{"compound": "CuAgZnGeS4", "space_group": "#82", "system": "[110]–[001] shear strain: +1.12%", "method": "PET-OMAD-S (machine-learned potential)", "remark": "without LO-TO splitting", "highest-frequency Γ mode without LO–TO splitting [cm⁻¹]": 357}
{"compound": "ordered ZrCu2Si0.5Ge1.5", "space_group": "#38", "method": "DFT (r2SCAN)", "E_form [eV atom⁻¹]": -0.37}
{"compound": "ordered SnS1.5Te0.25Se0.25", "space_group": "#8", "method": "HSE06+D3(BJ)", "mixing enthalpy with respect to C2/m Sn2S3Se and C2/m Sn2S3Te [meV/atom]": 2.551}
{"compound": "LiCdAlS3", "space_group": "Cm", "method": "DFT-PBEsol", "remark": "doubtful", "hole conductivity effective mass (directional harmonic mean) [m_e]": 1.133}
{"compound": "Gd3AlC", "space_group": "Pm-3m", "method": "SevenNet-l3i5 (machine-learned potential)", "volume [Å³/atom]": 24.1}
{"compound": "HfZnCuAl", "space_group": "#216", "method": "DFT-PBEsol", "bulk modulus B_0 [GPa]": 130}
{"compound": "cubic rhenium trioxide", "system": "uniaxially strained by +1% along [111]", "method": "DFT (r2SCAN)", "volume [Å³/atom]": 13.2, "experimental value": "unstrained ReO3 (Pm-3m): volume = 13.02 Å³/atom (diffraction)"}
{"compound": "calcium thioaluminate", "space_group": "#166", "system": "[1-100]–[0001] shear strain: +1.5%", "method": "r²SCAN+D3(BJ)", "total energy per atom referenced to zero strain [meV/atom]": 0.231, "σ_shear [GPa]": 0.228}
{"compound": "Zn5AgSi", "space_group": "#123", "method": "r²SCAN+SOC", "E_form [eV atom⁻¹]": 0.08}
{"compound": "potassium magnesium vanadate", "space_group": "#63", "method": "DFT-PBEsol", "remark": "without LO-TO splitting", "highest-frequency Γ mode without LO–TO splitting [cm⁻¹]": 923}
{"compound": "NbMoPt6", "space_group": "#187", "method": "GAM", "density of states within about 0.4 eV of the Fermi energy [states/eV per atom]": 0.737}
{"compound": "zinc-blende manganese mononitride", "method": "DFT (LDA)", "volume [Å³/atom]": 9.0}
{"compound": "Cs2SrMgBi2", "space_group": "#115", "method": "PBE0", "calculated E_g^dir [eV]": 1.769}
{"compound": "Ga4NPAs2", "space_group": "#82", "method": "PET-OMAD-S+D3(BJ) (machine-learned potential)", "E_form [eV atom⁻¹]": -0.30}
{"compound": "MgSc2SiO6", "space_group": "#148", "method": "MACE-MPA-0 (machine-learned potential)", "stiffness matrix element C44 [GPa]": 75.70, "Poisson's ratio (Voigt–Reuss–Hill average)": 0.235, "v_L (polycrystal) [km/s]": 8.246, "polycrystalline transverse sound velocity [km/s]": 4.855, "Debye temperature (elastic) [K]": 738.6}
{"compound": "LaRh2Zn3", "space_group": "#191", "system": "uniaxial ε_[1-100] = +2%, ε_⊥ = 0", "method": "DFT (r2SCAN)", "remark": "without LO-TO splitting", "highest-frequency Γ mode without LO–TO splitting [cm⁻¹]": 232}